Measurements on SrO (Fm-3m) at ambient pressure find a volume of 17.18 Å³/atom (diffraction). PBE+D3 gives rock-salt SrO (pressure: 5 GPa) (remark: doubtful) a volume of 16.3 Å³/atom.
Experimentally, LiBr (Fm-3m) has a highest zone-centre phonon of 171 cm⁻¹ (film, 295 K, far-infrared transmission minimum). PET-OMat-S (machine-learned potential) predicts that wurtzite LiBr (P6_3mc) (remark: without LO-TO splitting) has a highest zone-center phonon frequency of 327 cm-1.